DFT results

hexagonal-diamond Ge (P63/mmc)
functional: PBE
bulk modulus K: 48 GPa
experiment: Ge (diamond cubic, Fd-3m): bulk modulus 77 GPa

In2AuSb3 (P-3m1)
functional: r²SCAN+SOC
bulk modulus K: 53 GPa

InAlO3 (R3m)
functional: SevenNet-0 (machine-learned potential)
bulk modulus K: 179 GPa

InGaO3 (P63/mmc)
functional: r²SCAN
bulk modulus K: 198 GPa

InBPAs (R3m)
functional: PBEsol
bulk modulus K: 83 GPa

Au3Ag3Sn2 (P-6m2)
functional: MACE-MPA-0 (machine-learned potential)
bulk modulus K: 75 GPa

ordered MoS1.75Se0.25 (Cm)
functional: MACE-MPA-0+D3(BJ) (machine-learned potential)
bulk modulus K: 82 GPa

ordered Ge0.25Si0.75O2 (C2)
functional: PET-OMat-S (machine-learned potential)
bulk modulus K: 16 GPa